DFT results

PBE+D3 run on LiCuVO4 (Imma) (remark: in its own antiferromagnetic order) finished: total magnetic moment per atom = 0.00 Bohr magnetons per atom; vs experiment: saturation moment per atom = 0.1643 μB (single crystal, in a saturating field, along c, 1.3 K, pulsed-field magnetisation)
rev-vdW-DF2 run on Ba4Ru3O10 (Cmce) finished: bulk modulus B = 108 GPa; vs experiment: bulk modulus = 113.3 GPa (X-ray diffraction to 5.4 GPa)